the InVC$_{2}$ (11$\bar{2}$0) surface in R3m (slab thickness = 10.2 Å) was studied in PET-OMat-S (machine-learned potential), where its specific surface energy equals 1.4 J m⁻².

Within PBE, ScInAl4N6 in Cm is found to have a mean electronic dielectric constant ε$_{∞}$ of 5.468.

Within PBE, the neutral point defect O$_{\mathrm{i}}$ in Na3As-type Na$_{3}$Sb (24-atom supercell, Na-rich conditions) is found to have an E$_{form}$ of -2.1 eV.

SnSiO4 in Fmmm was studied in HSE06@PBE, where its theoretical band gap E$_{g}$ equals 4.3 eV.

The (100) surface of TiIrO4 in Cmmm (9.6 Å film) was studied in LDA, where its vacuum work function equals 6.3 eV.

The point defect Re$_{\mathrm{W}}$ in WPt$_{3}$ in I4/mmm (11.1% Re doping) was studied in PW91, where its N(E) within ~0.4 eV of E$_{F}$ equals 0.710 states/eV per atom.

Within vdW-DF-cx, As substituting for S (next to 2 Hf and 1 Ti) in HfTi2ZrS8 in P2/m (6.25% As) (remark: doubtful) is found to have a total magnetization of the cell of 0.333 μB and a maximum local spin moment of 0.108 μB.

TaW$_{5}$Nb$_{2}$C$_{6}$ in Pm was studied in PBEsol, where its N(E) within ~0.4 eV of E$_{F}$ equals 0.376 states/eV per atom and its energy of mixing ΔE$_{mix}$ (reference states: Ta$_{3}$NbC$_{3}$ and W$_{3}$NbC$_{3}$, both in space group R3m) equals 5.622 meV per atom.

The (100) surface of TaWSi4 in C2/m (4.0 Å film) was studied in PBEsol, where its vacuum work function equals 4.4 eV.

Within HSE03, the B1 MgO (001) surface (slab thickness = 12.6 Å) is found to have a theoretical lowest direct band-gap energy E$_{dir}$ of 4.744 eV. Experiment gives bulk MgO (Fm-3m) a band gap of 7.8 eV (direct).

A neutral C vacancy (next to 1 Nb, 2 Ta and 3 Ti) in Ti2NbTa2C5 in C2/m (30-atom cell, from the pure elements) was studied in PET-OMAD-S (machine-learned potential), where its E$_{form}$ equals 0.6 eV.

Within PBEsol, the point defect Zn$_{\mathrm{Al}}$ in Sc$_{2}$AlN$_{3}$ in P$\bar{3}$m1 (1 out of 4) is found to have a substitution energy of 3.9 eV.

Within PBE0@PBE, MgCdZn2Te4 in Cm is found to have a theoretical band gap E$_{g}$ of 2.8 eV.

Fe$_{2}$Co in Fmmm was studied in PBEsol, where its volume equals 11 A^3/atom.

ordered Mg$_{0.75}$Zn$_{0.25}$Se$_{0.5}$S$_{0.5}$ in Cmmm was studied in PET-OMAD-S (machine-learned potential) (remark: doubtful: the cell and its end members may not have kept one structure), where its energy of mixing ΔE$_{mix}$ (reference states: Mg$_{3}$ZnS$_{4}$ and Mg$_{3}$ZnSe$_{4}$, both in space group Cmmm) equals 27.04 meV per atom.

The neutral point defect Va$_{\mathrm{Se}}$ in α-GeSe in Pnma (calculated in a cell of 32 atoms) was studied in HSE06@PBE, where its theoretical widest DOS gap near the Fermi level E$_{F}$ equals 0.925 eV and its theoretical energy gap between occupied and unoccupied states equals 0.925 eV. As measured, undoped GeSe (Pnma) has a band gap of 1.0 eV (single crystal, optical absorption).

The (001) surface of Ga2Al2GeO8 in C2/m (15.2 Å film) was studied in MS2, where its EA equals 5.2 eV.

Cd2ZnCl6 in P-3m1 was studied in r2SCAN+D3(BJ), where its cell parameter a equals 3.725 Å and its c-axis length equals 17.51 Å.

the ordered Ge$_{0.5}$Si$_{0.5}$O$_{2}$ (010) surface in Cmmm (slab thickness = 15.3 Å) was studied in PBE, where its EA equals 5.9 eV.

Within HSE06, a 2D sheet of InS in P6$_{3}$/mmc (3-layer stack) is found to have a theoretical band gap E$_{g}$ of 2.1 eV. Experimentally, bulk InS (orthorhombic, Pnnm) has a band gap of 1.9 eV.

the ordered Cd$_{0.5}$Zn$_{0.5}$S (11$\bar{2}$0) surface in R3m (slab thickness = 3.9 Å) was studied in PW91, where its specific surface energy equals 0.4 J m⁻².

cubic Rb$_{2}$KCrF$_{6}$ was studied in PBEsol+U, where its maximum local spin moment equals 2.462 μB.

Within PBE, ordered Mg$_{0.25}$Zn$_{0.75}$O in Cm is found to have a formation energy from the elements of -1.7 eV per atom.

B20 MnSi in P213 was studied in PBEsol, where its N(E) within ~0.2 eV of E$_{F}$ equals 0.668 states/eV per atom, its spin polarisation in the vicinity of the Fermi level equals -42.77 % and its maximum local spin moment equals 0.945 μB. Experiment gives MnSi (P213) an ordered moment of 0.4 μB (B20, for Mn, approximate, low-temperature helical phase).

Within PBEsol, Ti$_{2}$NO in R$\bar{3}$m is found to have a formation energy from the elements of -2.3 eV per atom.

NbSe$_{2}$Br$_{2}$ in C2/m was studied in rev-vdW-DF2 (remark: doubtful: it includes the strain energy of another functional's geometry), where its formation energy from the elements equals -0.9 eV per atom.

Within HSE06, a 2D sheet of AgInI$_{4}$ in P2/m (1L) is found to have a theoretical lowest direct band-gap energy E$_{dir}$ of 1.878 eV.

Within PBE+D3(BJ), Zn3CdO4 in Pm-3m (remark: doubtful) is found to have a N(E) within ~0.4 eV of E$_{F}$ of 0.033 states/eV per atom.

Within HSE06@PBE, the ordered AlP$_{0.5}$As$_{0.5}$ (110) surface in Pmn2$_{1}$ (slab thickness = 6.8 Å) is found to have an EA of 3.5 eV.

NbRu$_{2}$Al in P4/mmm was studied in MACE-MPA-0 (machine-learned potential), where its bulk modulus K equals 262 GPa.

orthorhombic PtGe was studied in PBE, where its volume equals 17 A^3/atom. In experiments on it, the volume is 16.08 Å³/atom (diffraction).

Within r2SCAN, ordered Zr$_{0.5}$Ti$_{0.5}$O$_{2}$ in Pmc2$_{1}$ is found to have a theoretical band gap E$_{g}$ of 3.2 eV. As measured, Zr0.5Ti0.5O2 (alloy, Pbcn) has a band gap of 3.65 eV (diffuse reflectance at room temperature).